{"compound": "BeCdO2", "space_group": "No. 122", "system": "under an applied pressure of 12 GPa", "method": "GW (G₀W₀@r2SCAN)", "calculated minimum direct energy gap [eV]": 3.454}
{"compound": "FeHfF6", "space_group": "No. 166", "method": "r2SCAN", "remark": "doubtful: the run may have ended in a false, metastable or unconverged electronic or spin state", "lowest optical-branch frequency at the BZ center (negative for an imaginary mode) [cm^-1]": -660.3}
{"compound": "V2Pd8NiRu", "space_group": "C2/m", "system": "+2.4% uniaxial strain along [010], other dimensions held", "method": "r2SCAN", "avg. NN distance r_NN [Å]": 2.676, "minimum first-shell coordination distance d_min of Pd [Å]": 2.666, "maximum distance from Pd to its first-shell neighbors [Å]": 2.839}
{"compound": "AuSn2", "space_group": "Pnnm", "method": "HSE06", "formation energy per atom [eV per atom]": -0.1, "experiment": "AuSn2 (Pbca): formation enthalpy -42.61 kJ/mol (solution calorimetry)"}